Calculated properties

LDA gives SiCO4 (space group P21, monoclinic) (+1.6% equibiaxial strain in (010)) a theoretical E_gap of 6.65 eV.
PBEsol gives ordered BaZr0.5Ti0.5S3 (space group P-3m1, trigonal) (-3.6% biaxial (11-20) strain at constant perpendicular cell length) a theoretical E_gap of 0.00 eV.
PBEsol gives WMoRh3Al7 (space group P312) a theoretical E_gap of 0.00 eV.
HSE06@PBE predicts that ordered Mg0.25Cd0.25Zn0.5Te (space group Cm, monoclinic) has a theoretical E_gap of 2.05 eV.
PW91 predicts that BaAu2O4 (space group I41/a, tetragonal) has a theoretical E_gap of 1.30 eV.
PBE0@PBE predicts that ordered BaHf0.5Zr0.5O3 (space group P4/mmm, tetragonal) has a theoretical E_gap of 5.89 eV.
GW (G₀W₀@PBE) gives wurtzite CdSe a theoretical E_gap of 1.35 eV. Experiment gives CdSe (P63mc) a band gap of 1.8 eV (0 K).
LDA gives TaVCrC (space group P-3m1) (at 6 GPa) a theoretical E_gap of 0.00 eV.
SCAN gives Mo3CrCN3 (space group Pm, monoclinic) (at 3 gigapascals) a theoretical E_gap of 0.00 eV.
GW (G₀W₀@PBE) gives β-BeO (-1% equibiaxial strain in (001)) a theoretical E_gap of 10.07 eV. As measured, unstrained BeO (P63mc) has a band gap of 10.6 eV.
PBE0@PBE predicts that ordered Mg0.5Zn0.5WO4 (space group P2, monoclinic) (-2% equibiaxial strain in (001)) has a theoretical E_gap of 5.61 eV.
r2SCAN predicts that Be3AlPBi2 (space group P-6m2) (at 8 GPa) has a theoretical E_gap of 0.00 eV.
PBE predicts that spinel CdAl2Se4 has a theoretical E_gap of 1.24 eV. In the lab, CdAl2Se4 (I-4) shows a band gap of 3.08 eV (13 K, optical energy gap).
PBE gives ordered In0.5Ga0.5AlO3 (space group R3, rhombohedral) a theoretical E_gap of 2.99 eV.
PBE0@PBE predicts that In2GaP3 (space group Imm2, orthorhombic) has a theoretical E_gap of 2.27 eV.
LDA predicts that ordered W0.5Mo0.5O3 (space group P4mm, tetragonal) (+2% biaxial (001) strain at constant perpendicular cell length) has a theoretical E_gap of 0.00 eV.